DFT results

HSE06 hybrid DFT gives the (100) surface plane of MnCoNi2 [I4/mmm, tetragonal] (film 3.5 angstroms in thickness) a magnetic moment of 1.99 μB per atom.

When Ti2O3 (R-3c) is measured, the volume is 10.53 Å³/atom (diffraction). DFT (PBEsol) predicts that corundum-type dititanium trioxide [R-3c, rhombohedral] has a mean atomic volume of 10.2 A^3/atom.

r2SCAN meta-GGA gives the (110) surface plane of PtGaGe [F-43m, cubic] (film 8.4 angstroms in thickness) a surface energy per unit area of 1.09 J m⁻².

DFT (PBEsol) predicts that the (11-20) surface of FeCoPt [P-6m2] (4.1 Å film) has a N(E) within ~0.2 eV of EF of 0.920 states/eV per atom, a DOS spin polarization near EF of -63.50 % and a maximum site-projected spin moment of 2.935 Bohr magnetons.

r2SCAN meta-GGA gives a (101) surface slab of tantalum diarsenide (TaAs2) (roughly 10 Å in thickness, outermost As sites occupied by Si) a work function Φ of 4.92 eV.

r²SCAN+D3(BJ) predicts that the (10-10) surface plane of Hf5In [P-62m, hexagonal] (film 18.8 angstroms in thickness) (remark: doubtful: it includes the strain energy of another functional's geometry) has a surface energy per unit area of 2.50 J m⁻².

TM predicts that Ag_Mg in MgZrRh [P4/nmm, tetragonal] (substitution level 1/18) has a N(E) within ~0.4 eV of EF of 0.641 states/eV per atom.

DFT (PBEsol) predicts that the (010) surface of ScSbTe [Pnma] (4.0 Å film) has a N(E) within ~0.2 eV of EF of 1.072 states/eV per atom.

r²SCAN+rVV10 predicts that the (001) surface plane of Co8Al [I4/mmm, tetragonal] (film 7.0 angstroms in thickness) (remark: doubtful: it includes the strain energy of another functional's geometry) has a surface energy per unit area of 2.68 J m⁻².

DFT (PBEsol) gives the (110) surface plane of Mg4ZnSn3 [P4/mmm, tetragonal] (film 11.3 angstroms in thickness) a N(E) within ~0.2 eV of EF of 0.419 states/eV per atom.

DFT (PBEsol) gives F_B in Mg2Ir5B2As [P4/mbm, tetragonal] (substitution level 1/12) a N(E) within ~0.4 eV of EF of 0.304 states/eV per atom.

r2SCAN meta-GGA gives Ba3SrSn2O8 [Amm2] a heat of formation of -2.65 eV atom⁻¹.

r2SCAN meta-GGA gives a neutral As vacancy (next to 2 Al and 2 Ga) in Ga5AlN4As2 [Cm] (36-atom cell) (remark: doubtful) a total spin moment per cell of 0.333 Bohr magnetons and a maximum site-projected spin moment of 0.020 Bohr magnetons.

r2SCAN meta-GGA predicts that Ag_V in A15 V3Sn [Pm-3n, cubic] (substitution level 1/24) has a N(E) within ~0.4 eV of EF of 1.023 states/eV per atom.

r2SCAN meta-GGA gives Zr5TiN6 [P-6] a theoretical band gap of 0.00 eV.

DFT (PBEsol) gives the (110) surface plane of Gd2OS2 [P21/c, monoclinic] (film 10.6 angstroms in thickness) an avg. NN distance rNN of 2.385 Å, a geometric slab thickness excluding atomic radii of 9.860 Å and a minimum atomic pair distance r_min of 2.075 Å.

DFT (PBEsol) gives Si_Ge in Sr2Au4Al3Ge [P-4m2, tetragonal] (substitution level 1/4) an energy of substitution of 0.00 eV.

DFT (PBEsol) predicts that the (100) surface plane of LaAuN [P4/nmm, tetragonal] (film 5.5 angstroms in thickness) has a work function Φ of 3.05 eV.

DFT-LDA gives Ge2SeTe [R3m, rhombohedral] an average electron effective mass of 0.32 m_0.

r2SCAN meta-GGA gives the (100) surface plane of Fe4Co3Pd [I4/mmm, tetragonal] (film 7.7 angstroms in thickness) a N(E) within ~0.2 eV of EF of 0.631 states/eV per atom, a DOS spin polarization near EF of -38.29 % and a maximum site-projected spin moment of 3.294 Bohr magnetons.

DFT-LDA gives Co4Ga3Al [P4/mmm, tetragonal] a N(E) within ~0.2 eV of EF of 0.685 states/eV per atom.

rev-vdW-DF2 predicts that the (11-20) surface plane of LaPt4CuGa2 [R-3m, rhombohedral] (film 10.6 angstroms in thickness) has a N(E) within ~0.2 eV of EF of 0.429 states/eV per atom.

r2SCAN meta-GGA gives a (100) surface slab of WIr3 (~9 Å thick ({0001} of the parent hexagonal lattice), outermost Ir replaced by Co) a theoretical band gap of 0.00 eV.

DFT (PBEsol) gives Ag substituting for Zn in ZnSeO3 [Pnma] (1 in 8) a total spin moment per cell of 1 Bohr magnetons and a maximum site-projected spin moment of 0.406 Bohr magnetons.